GaB2P3 (space group P3m1, No. 156), (0001) biaxial strain, ε = +0.8% / HSE06 / volume per atom 14.4 A^3/atom
Hg3Ga3Sb2AsTe3 (space group Cm, No. 8) / PBEsol (remark: doubtful: it relaxed to a cell whose proportions differ from the given one's by over 8%) / volume per atom 30.2 A^3/atom
VPt3 (space group Pm-3m, No. 221), uniaxial strain ∥ [111]: -2% / r2SCAN / density of electronic states g(E) within roughly 0.2 eV on either side of the Fermi level 0.930 states/eV per atom / spin polarisation in the vicinity of the Fermi level 62.08 % / maximum local spin moment 1.721 Bohr magnetons / elastic strain energy 7.019 meV/atom / σ (uniaxial, tension positive) -7.732 GPa [expt.: unstrained VPt3 (phase not stated): ordered moment 1 μB (for V, 1.7 K, atomically ordered)]
Al8P7As (space group R3m, No. 160) / PET-OMAD-S (machine-learned potential) / lowest zone-centre optic mode frequency (negative when imaginary) 44.20 cm^-1 / average lattice thermal conductivity at 300 K 43.45 W/(m K) / lattice thermal conductivity perpendicular to the c axis at 300 K 51.39 W/(m K) / c-axis lattice thermal conductivity at 300 K 27.57 W/(m K) / direction-averaged lattice contribution to the thermal conductivity at 300 K with every element isotopically pure 43.45 W/(m K)
Ir5Ni (space group P4/mmm, No. 123), (110) biaxial strain, ε = +2% / HSE06 / density of electronic states g(E) within roughly 0.2 eV on either side of the Fermi level 0.695 states/eV per atom / elastic strain energy 20.72 meV/atom / mean in-plane stress (negative in compression) 11.75 GPa
Sn3S4Se2 (space group C2/m, No. 12), uniaxial strain ∥ [010]: -1.5% / HSE06+D3(BJ) (remark: without LO-TO splitting) / highest-frequency Γ mode without LO–TO splitting 341 cm^-1
SnIn2Te4 (space group R-3m, No. 166) / r2SCAN+rVV10 / calculated energy gap 0.00 eV
LiAg3O2 (space group Pn-3m, No. 224) / HSE06 (remark: doubtful: it includes the strain energy of another functional's geometry) / E_f -0.19 eV/atom
Na2AgAsSe4 (space group I-4, No. 82), lattice parameters set to Na2AgAsS4 values / PBEsol (remark: without LO-TO splitting) / highest-frequency Γ mode without LO–TO splitting 292 cm^-1
lithium telluride (space group P4/nmm, No. 129) / PBEsol+D3 / volume per atom 20.1 A^3/atom [expt.: Li2Te (Fm-3m): volume 22.93 Å³/atom (diffraction)]
RuPtCuAl (space group F-43m, No. 216) / N12 / volume per atom 13.3 A^3/atom
Nb8Te3S (space group I4mm, No. 107) / HSE06+D3(BJ) / density of electronic states g(E) within roughly 0.4 eV on either side of the Fermi level 0.477 states/eV per atom / alloy formation enthalpy from the P4/nmm parent compounds Nb2Te and Nb2S 24.65 meV/atom
Sn2CGe (space group R3m, No. 160) / PBEsol / density of electronic states g(E) within roughly 0.2 eV on either side of the Fermi level 0.165 states/eV per atom / modulus of rigidity (Hill average) 36.77 GPa / polycrystalline Young's modulus (Hill) 94.42 GPa / elastic modulus C11 118.9 GPa / elastic modulus C12 44.17 GPa / elastic modulus C13 44.10 GPa
V5Ru (space group Cmmm, No. 65), (100) biaxial strain, ε = -0.75% / LDA / calculated energy gap 0.00 eV
hexagonal tungsten disilicide, (10-10) biaxial strain, ε = +1% / PBEsol / lowest zone-centre optic mode frequency (negative when imaginary) 150.4 cm^-1
Tl3OCl (space group C2/m) / r2SCAN (remark: doubtful) / mean clamped-ion dielectric constant 8.632 / isotropically averaged refractive index n(λ → ∞) 2.938
CaYAuAg (space group F-43m, No. 216) / TPSS / density of electronic states g(E) within roughly 0.2 eV on either side of the Fermi level 0.695 states/eV per atom / average band velocity magnitude at EF 5.691 10⁵ m/s
φ-AgIn2 (space group I4/mcm, No. 140), (110) biaxial strain, ε = -3% / r2SCAN (remark: without LO-TO splitting) / highest-frequency Γ mode without LO–TO splitting 186 cm^-1
Ca3LaFe4C4 (space group I4mm) / HSE06 / volume per atom 16.4 A^3/atom
AlB2-type niobium diboride (space group P6/mmm, No. 191) / PBEsol / compression modulus 303 GPa
ZnBeSe2 (space group I-42d, No. 122), [110]–[001] shear strain: +4.5% / PBEsol+D3 / elastic strain energy 6.327 meV/atom / shearing stress (τ) 2.375 GPa
indium(I) selenide (space group P-3m1, No. 164), (11-20) biaxial strain, ε = -1% / MACE-MPA-0 (machine-learned potential) / lowest zone-centre optic mode frequency (negative when imaginary) 63.93 cm^-1
SrAg2Se2 (space group P-3m1, No. 164) / BLYP (remark: without LO-TO splitting) / highest-frequency Γ mode without LO–TO splitting 151 cm^-1
silicon disulfide (space group Pna21, No. 33), (001) biaxial strain, ε∥ = +1.5%, ε⊥ = 0 / PBEsol / lowest zone-centre optic mode frequency (negative when imaginary) 83.45 cm^-1